DFT results

Crystal; Space group; Case; experiment; Method; Atomic volume [A^3/atom]
monoclinic SnP2S6; #5; -; -; r2SCAN+rVV10; 24
Ti3Mo2Ga3H; P63/mcm; -; -; r²SCAN; 14
tetragonal Ti2GaH; #140; -; -; r2SCAN+rVV10; 13
NaLiBa2Sb2; Pmma; -; -; r2SCAN+rVV10; 33
Y7Ru2N4; I4/mmm; -; -; r2SCAN+rVV10; 17
orthorhombic Mg2NBr; #26; spin-restricted; -; r²SCAN; 19
tetragonal CsSbO(OH)4; #82; -; -; HSE06; 12
YAlSi; Cmcm; -; volume = 19.57 Å³/atom (diffraction); r2SCAN+rVV10; 19
trigonal SrCaSi4; #164; -; -; r²SCAN; 22
cubic Ni4Be3Ge; #229; -; -; r²SCAN; 10
cubic Sc3SbN; #221; -; -; r²SCAN; 17
orthorhombic Cs2Cu2SnTe4; #21; -; -; r2SCAN+rVV10; 33
monoclinic FeP4; #14; -; FeP4 (C2221): volume = 14.13 Å³/atom (diffraction); GGA-PBE; 14
NaGeBr3; R-3; -; -; r2SCAN+rVV10; 30
tetragonal Ba2AgO2I2; #139; -; -; r2SCAN+rVV10; 26
alpha-Zr2N2S; -; -; volume = 14.43 Å³/atom (diffraction); HSE06; 14
orthorhombic KSnO2F; #51; -; -; r²SCAN; 14
cubic LiBeSb; #216; -; LiBeSb (P63mc): volume = 16.78 Å³/atom (diffraction); r2SCAN+rVV10; 17
orthorhombic LaCuGeTe3; #63; -; -; r2SCAN+rVV10; 27
monoclinic SbAsO4; #14; -; SbAsO4 (P21/m): volume = 14.65 Å³/atom (diffraction); r²SCAN; 14
monoclinic HgCdCr2O8; #12; -; -; r2SCAN+rVV10; 14
orthorhombic LiAu2PS4; #23; -; -; r2SCAN+D4; 21
sodalite-type Na4Ga3Ge3O12Cl; -; -; -; r²SCAN; 16
tetragonal Na3BN2; #139; -; Na3BN2 (P21/c): volume = 13.87 Å³/atom (diffraction); HSE06; 14
LaThN2Br; P2/m; -; -; r2SCAN+rVV10; 22
tetragonal Li2PdAu; #139; -; -; r²SCAN; 14
orthorhombic Al4CO4; #36; -; volume = 12.46 Å³/atom (diffraction); HSE06; 12
PtCdIn; P42/mmc; -; -; r²SCAN; 22
LuTh2Al6; P6/mmm; -; -; GGA-PBE; 23
triclinic PdSCl2; #2; -; -; r2SCAN+rVV10; 22
tetragonal Ta2CuH3; #129; -; -; r²SCAN; 9
cubic Ca4AuIn3; #229; -; -; GGA-PBEsol; 26